NbZr<sub>4</sub>Zn<sub>3</sub> [No. 123] | r2SCAN-L | cell volume per atom 19.0 Å³ per atom
γ-copper(I) bromide [No. 216], at 0.5 GPa | GGA-PBEsol | cell volume per atom 21.6 Å³ per atom; vs measured: CuBr (F-43m) at ambient pressure: volume = 23.03 Å³/atom (diffraction)
rhombohedral barium titanate, under uniaxial strain of +2.25% in the [11-20] direction | SevenNet-l3i5 (machine-learned potential) | cell volume per atom 13.7 Å³ per atom; vs measured: unstrained BaTiO3 (R3m): volume = 12.85 Å³/atom (diffraction)
NaRhF₆ [R3̄, #148] | AM05 | cell volume per atom 14.8 Å³ per atom
ZnHgGe2O6 [R3] | GGA-PBEsol | cell volume per atom 10.2 Å³ per atom
Sc<sub>6</sub>SnSi<sub>2</sub>Te<sub>3</sub> [No. 12] | HSE | cell volume per atom 23.9 Å³ per atom
Cr<sub>7</sub>Ir [No. 139] | GGA-PBEsol (remark: doubtful) | cell volume per atom 11.6 Å³ per atom
YIn2GaN4 [P-42m] | GGA-PBEsol | cell volume per atom 14.9 Å³ per atom
Ag2NiSn [P4/mmm] | r²SCAN | cell volume per atom 16.6 Å³ per atom
La<sub>3</sub>AuCu<sub>2</sub> [No. 123] | HSE12 | cell volume per atom 25.9 Å³ per atom
Co3PtSi8 [Pm-3m] | GGA-PBEsol | cell volume per atom 13.3 Å³ per atom
Zr<sub>2</sub>Ni<sub>2</sub>Sn [No. 65], +1.5% (010) biaxial strain | HSE | cell volume per atom 17.8 Å³ per atom; vs measured: unstrained Zr2Ni2Sn (P4/mbm): volume = 17.05 Å³/atom (diffraction)